DFT results

Formula & Space group & Case & observed & Functional & Remark & Result \\
\hline
Ti2ZrBa3O9 & Pmm2, #25 & (001)-plane biaxial strain: +2.4% & - & r2SCAN & - & mean atomic volume 14.1 Å3/atom \\
ZrSSe & - & sheet & - & PBE & - & average in-plane Young's modulus Y2D 69.25 N/m \\
Cu4In3GaO8 & P2/m & +1% uniaxial strain along [100] & - & PBEsol & - & strain energy Es 0.500 meV atom⁻¹; σ (uniaxial, tension positive) 1.417 GPa \\
MgZnAl4O8 & F-43m & - & - & PBE & without LO-TO splitting & maximum zone-center phonon frequency (no LO-TO splitting) 737 cm^-1 \\
AgInO2 (silver indium oxide) & R3m, #160 & - & - & revPBE & doubtful & N(E) within ~0.2 eV of EF 0.029 states/eV per atom \\
rock-salt CdTe & Fm-3m & - & CdTe (F-43m): volume 34.01 Å³/atom (diffraction) & PET-OMAD-S (machine-learned potential) & - & mean atomic volume 26.9 Å3/atom \\
CsPbF3 (caesium lead fluoride) & Amm2, #38 & - & - & HSE06@PBE & - & theoretical Eg (direct) 4.224 eV \\
VBiC2 & P6_3mc, #186 & - & - & PBE0 & - & theoretical band gap 1.05 eV \\
low cristobalite (silicon(IV) oxide) & - & at p = 10 GPa & SiO2 (P42/mnm) at ambient pressure: optical gap 8.75 eV (single crystal, 290 K, optical absorption threshold) & HSEsol & - & theoretical Eg (direct) 7.615 eV \\
Cu (copper) & Fm-3m, #225 & - & a = 3.61 Å (cubic), density 8.96 g/cm³ (cubic, 298 K) & PBEsol & - & lattice parameter a 3.562 angstrom; calculated density 9.337 g/cm3; average nearest-neighbour interatomic distance 2.519 angstrom; shortest Cu–neighbor distance in the first coordination shell 2.519 angstrom; d_max from Cu to its first coordination shell 2.519 angstrom \\
NbTiCrN3 & P3m1, #156 & - & - & optB88-vdW & - & N(E) within ~0.2 eV of EF 0.390 states/eV per atom; spin polarization near the Fermi level -11.31 %; largest single-site spin moment (m_max) 2.182 Bohr magnetons \\
Cu2C & Pnnm, #58 & - & - & PBEsol+D3(BJ) & - & theoretical band gap 0.00 eV \\
GaAlNP & Pmm2 & - & - & SCAN & doubtful & N(E) within ~0.2 eV of EF 0.015 states/eV per atom \\
CuAuO4 & Amm2, #38 & - & - & r2SCAN & - & N(E) within ~0.2 eV of EF 0.550 states/eV per atom \\
ordered GeS0.25Se0.75 & Pmm2, #25 & - & - & rev-vdW-DF2 & - & formation energy -0.25 eV/atom \\
ordered Cs0.5Rb0.5Cl0.5I0.5 & P4mm, #99 & (001)-plane biaxial strain: -1.2% & - & PBEsol & - & softest optical mode frequency at q = 0 (negative if unstable) 24.28 cm^-1; one-third of the trace of the high-frequency dielectric tensor 2.621; directionally averaged long-wavelength refractive index 1.619; ne − no -0.019 \\